Simulation summary

| Formula | Symmetry | Case | Functional | Remark | Result | experiment |
|---|---|---|---|---|---|---|
| Cu2AgTaTi | I4mm | - | rev-vdW-DF2 | - | N(E) within ~0.2 eV of E_F 1.001 states/eV per atom | - |
| Sn2GeSi7 | Imm2 | - | PET-OMat-S (machine-learned potential) | - | V/N 23.4 Å³ per atom | - |
| TaYO4 | I-4m2 | - | MACE-MPA-0+D3(BJ) (machine-learned potential) | doubtful: the cell is unstable against strain in DFT | G_VRH 36.42 GPa; polycrystalline Young's modulus (Hill) 101.7 GPa; C11 293.0 GPa; C12 101.7 GPa; C13 123.7 GPa; C33 196.2 GPa | TaYO4 (P2/c): Young's modulus 182 GPa (film, nanoindentation) |
| BiCl3 | - | two-dimensional (2D) nanosheet, ε_biax = -1.2% in plane | GGA-PBE | - | ionization potential 7.38 eV | - |
| As2Te3 | C2/m | uniaxial strain ε = -0.8% along [100] | PBE+D3(BJ) | - | energy difference ΔE with respect to the unstrained lattice 0.285 meV/atom; σ (uniaxial, tension positive) -0.426 GPa | - |
| Ga5ScN6 | Cm | - | GFN1-xTB (tight binding) | without LO-TO splitting | maximum zone-center phonon frequency (no LO-TO splitting) 553 cm-1 | - |
| TiZr2N3 | C2/m | C2/m-ordered, unlike-pair fraction 50% | PET-OMat-S (machine-learned potential) | - | total energy with respect to the C2/m configuration with 44% unlike-atom pairs 3.963 meV/atom | - |
| WGeSi | Cm | uniaxial strain ε = +1.6% along [001] | r2SCAN meta-GGA | - | N(E) within ~0.4 eV of E_F 0.160 states/eV per atom | - |
| Mo2VN3 | P-6m2 | (11-20) biaxial strain, ε = +2.4% | GGA-PBEsol | - | V/N 9.7 Å³ per atom | - |
| Sc2SrB2O7 | R32 | - | MACE-MPA-0 (machine-learned potential) | - | incompressibility 70 GPa | - |
| B20 MnSi | P213 | (111) biaxial strain, ε = +2% | PET-OMat-S (machine-learned potential) | - | energy difference ΔE with respect to the unstrained lattice 9.936 meV/atom; average in-plane stress (σ_xx + σ_yy)/2 (tensile > 0) 6.585 GPa | - |
| 2H-CrSe2 | - | (0001)-plane biaxial strain: +2%, cell clamped out of plane | DFT-LDA | without LO-TO splitting | maximum zone-center phonon frequency (no LO-TO splitting) 406 cm-1 | - |
| NiAg2Na3O4 | Pmn21 | - | PBE+U | - | theoretical k-mesh bandgap (can be wider than the actual bandgap, values under 0.1 eV given as 0) 0.50 eV | - |
| ZnMgO2 | P3m1 | uniaxial strain ε = -2.25% along [11-20] | GGA-PBE | - | V/N 12.2 Å³ per atom | - |
| Si3GeO8 | R-3 | (0001) biaxial strain, ε = -1.5% | rigid-ion Morse (force field) | - | V/N 8.2 Å³ per atom | - |
| V2N | I41/amd | in the Mo2N lattice | PBE+rVV10L | - | N(E) within ~0.2 eV of E_F 1.053 states/eV per atom | - |
| MnZrBa2O6 | P4/mmm | - | GGA-PBE | - | V/N 13.9 Å³ per atom | - |
| C54-TiSi2 | - | - | GGA-PBE | - | N(E) within ~0.2 eV of E_F 0.368 states/eV per atom | - |
| In2YLaO6 | P3m1 | - | DFT-LDA | doubtful: it includes the strain energy of another functional's geometry | formation enthalpy -2.75 eV atom⁻¹ | - |
| In8Te3Se3S2 | Pm | - | PBE+D3 | - | V/N 32.2 Å³ per atom | - |
| anatase TiO2 | I41/amd | (001) biaxial strain, ε = +2.4% | GFN1-xTB (tight binding) | doubtful | m_e* 1.16 m0 | unstrained TiO2 (anatase, I41/amd): electron mass 1 m_e (single crystal) |
| VNiSi | F-43m | - | DFT-LDA | - | magnetization M 0.27 μ_B/atom | - |
| Li4Fe3CoO8 | R-3m | -1% uniaxial strain along [0001] | PET-OMat-S (machine-learned potential) | - | V/N 9.0 Å³ per atom | - |
| SnGeSeTe | Pm | - | GW (G0W0@PBE) | - | theoretical band gap 0.45 eV | - |